When HfTiO4 (orthorhombic, Pbcn) is measured, the optical gap is 3.42 eV (film, annealed, indirect allowed transition, XPS Hf:Ti 0.38:0.62, optical absorption). When hafnium titanate (HfTiO4) (P-42_1m, #113) is calculated with B3LYP, the calculated band gap is 4.02 eV.
When PbSe (Fm-3m) is measured, the band gap is 0.27 eV (cubic, 300 K). When rock-salt PbSe (Fm-3m) (started as rocksalt) is calculated with GW (G₀W₀@PBE), the calculated band gap is 0.67 eV.
When sodium silver oxide (NaAgO) (F-43m, #216) (-2% biaxial strain in the (001) plane) is calculated with PBE0, the calculated band gap is 0.82 eV.
We ran HSE03 on Cs2PbO3 (Cmc21) (+2% uniaxial strain along [001]) and found that its calculated band gap is 2.42 eV.
When barium indium niobate (Ba2InNbO6) (P4/mmm, #123) is calculated with GGA-PBEsol, the calculated band gap is 0.18 eV.
We ran GGA-PBEsol on Mg4SSeTe2 (Cm, #8) and found that its calculated band gap is 1.51 eV.
We ran HSE06@PBE on phase III potassium nitrate and found that its calculated band gap is 5.08 eV.
We ran GGA-PBEsol on iron cobalt nickel boride (FeCo2NiB2) (Cm, #8) (+3.6% shear strain between [010] and [100]) and found that its calculated band gap is 0.00 eV.
We ran DFT-LDA on BaSrTiZrO6 (Pmmm, #47) (on the lattice of BaSrHfZrO6) and found that its calculated band gap is 2.04 eV.
When the Co-Ag-Ru compound CoAgRu (I4mm, #107) is calculated with GGA-PBEsol, the calculated band gap is 0.00 eV.
We ran LDA (VWN) on HfTaSiGe (Pmn2_1, #31) and found that its calculated band gap is 0.00 eV.
When indium gallium nitride (InGa5N6) (Cm, #8) is calculated with PBE0@PBE, the calculated band gap is 3.10 eV.
When CaF2 (Fm-3m) at ambient pressure is measured, the band gap is 12.0 eV. We ran B3LYP on calcium fluoride (CaF2) (P4_2/mnm, #136) (at 2.5 GPa) and found that its calculated band gap is 9.34 eV.
We ran GGA-PBEsol on the Mn-Fe-Ga compound Mn3Fe3Ga2 (C2/m, #12) (+1.6% biaxial strain in the (010) plane) and found that its calculated band gap is 0.00 eV.
We ran HSE06 hybrid DFT on TaNbP2 (Imm2) (+1% uniaxial strain along [010]) (remark: doubtful: the step to a band edge, which was taken from another method's bands, may not hold here) and found that its calculated band gap is 0.00 eV.
Measurements on MgSiO3 (enstatite, Pbca) find a band gap of 8.8 eV (300 K, normal-incidence specular reflectance). We ran HSE06+D3(BJ)-ATM on ilmenite-type magnesium metasilicate and found that its calculated band gap is 8.02 eV.
We ran HSE06@PBE on NaYC2O6 (C2) (+0.8% uniaxial strain along [100]) and found that its calculated band gap is 6.79 eV.
We ran r2SCAN meta-GGA on magnesium cadmium zinc oxide (Mg2CdZnO4) (P3m1, #156) (P3m1 order with 30% unlike pairs) and found that its calculated band gap is 1.14 eV.
When ZnAl (R-3m) (+1% biaxial strain in the (0001) plane) is calculated with GGA-PBE, the calculated band gap is 0.00 eV.
When YLaSi2O7 (C2, #5) is calculated with PBE0@PBE, the calculated band gap is 7.51 eV.
When Na4SbVAs4 (I222, #23) is calculated with GGA-PBE, the calculated band gap is 0.91 eV.
When SnCSi2S8 (P3m1, #156) is calculated with r2SCAN meta-GGA, the calculated band gap is 0.00 eV.
Measurements on unstrained GaAs (cubic, F-43m) find a band gap of 1.42 eV (direct). We ran HSE06@PBE on cubic gallium(III) arsenide (+3% shear strain between [110] and [001]) and found that its calculated band gap is 1.12 eV.
We ran DFT-LDA on NaCl-type thulium antimonide and found that its calculated band gap is 0.00 eV.